Simulation summary

formula  space group  system  functional  cell volume per atom [Å³/atom]  lab value
Rb₂PdF₅  P4/mmm  +1.2% biaxial strain parallel to (100)  r²SCAN+SOC  19.7  -
WZnAl₂  I4̄m2  -  LDA+SOC  14.0  -
ordered SrSn₂Te₂.₅S₀.₅  C2/m  -  DFT-LDA  31.1  -
ordered CsCuClI₀.₅Br₀.₅  Amm2  +1.5% [001] uniaxial strain  PET-MAD-S 1.6 (machine-learned potential)  32.0  -
Tl2BaSn2Te4  C2/m  -  r²SCAN+SOC  37.0  -
hexagonal Al₄SiC₄  -  -  PET-OMAD-S (machine-learned potential)  11.2  volume 11.20 Å³/atom (298 K, diffraction)
Cd2Pb3S2Te3  R3m  -  DFT (PBEsol)  35.4  -
LiAlS₂  R3̄m  -  r2SCAN meta-GGA  15.8  -
BeTe  F4̄3m  -  DFT (PBEsol)  22.1  -
FeSi-type PtAl  -  -1.6% biaxial strain parallel to (111)  EAM (force field)  15.2  -
BaPdCdGa  R3m  +2% [0001] uniaxial strain  PET-OMAD-S (machine-learned potential)  25.9  -
NaBiS₂  R3̄m  -  DFT (PBEsol)  23.5  -